* (1 0 0)-oriented Zn3SSe2 surface in Cmc21, 17.6 Å thick layer: PBEsol valence band maximum below the vacuum level 5.80 eV
* As2SSe2 in Cm, two-dimensional crystal, 2 monolayers: HSE06@PBE (remark: doubtful) valence band maximum below the vacuum level 5.45 eV
* Li2NbSbO6 in R3, Ni substituting for Li (6-fold site), 1 in 8: PBE (remark: doubtful: the moment doesn't fit the electron count, so bands are partly filled on this k-mesh) net μ_spin per cell 1.889 μB, largest local spin magnetic moment μ_spin 1.482 μB
* PtNi2 in P21/m: PBEsol atomic volume 12.2 Å3/atom
* tantalum pentoxide (Ta2O5) in Pmmn, (0 1 0) surface, 13.0 Å thick layer: PBE conduction band minimum below the vacuum level 4.56 eV; vs lab value: Ta2O5 (phase not stated): electron affinity 3.3 eV
* ZnHfO3 in R3c: r2SCAN a-axis lattice constant 5.274 angstrom, length of lattice vector c 14.29 angstrom, crystallographic density D_x 8.451 g/cm³, nearest-neighbor distance averaged over all atoms 2.004 angstrom
* zincblende iron mononitride in F-43m: AM05 average DOS within approximately ±0.2 eV of the Fermi level 0.644 states/eV per atom, average band velocity magnitude at E_F 3.725 10⁵ m/s
* (0 0 1)-oriented cubic tin dioxide surface in Pa-3, 10.2 Å thick layer: PBE+D3 surface energy σ 1.70 J m⁻²
* Hf4TiC5 in R-3m, neutral titanium-site vacancy (V_{Ti}), 40-atom supercell: r2SCAN average DOS within approximately ±0.4 eV of the Fermi level 0.236 states/eV per atom
* ZrSnSe4 in P-3m1, In substituting for Sn, 1 in 4: r2SCAN (remark: doubtful: the moment doesn't fit the electron count, so bands are partly filled on this k-mesh) calculated largest energy gap near the Fermi level 0.605 eV, calculated HOMO-LUMO energy gap ΔE_HL 0.000 eV
* Hf2Sn2Te3SSe4, sheet: PBE (remark: doubtful) work function φ 5.55 eV
* Sc3In5BAl3N12 in P31m: r²SCAN+D3(BJ)-ATM atomic volume 12.9 Å3/atom
* InAlP2 in Pmc21: PBEsol ΔE_f -0.38 eV per atom
* CsCl-type LaHg in Pm-3m: LDA average DOS within approximately ±0.2 eV of the Fermi level 1.411 states/eV per atom, average band velocity magnitude at E_F 3.337 10⁵ m/s
* titanium diselenide (TiSe2), two-dimensional crystal: PBE a-axis lattice constant 3.538 angstrom, thickness between the outermost atoms 3.099 angstrom
* KLaTiO4 in P4/nmm, (100) surface, 9.5 Å film: HSE06 calculated minimum vertical band gap 4.138 eV; vs lab value: bulk KLaTiO4 (P4/nmm): band gap 4.09 eV (powder)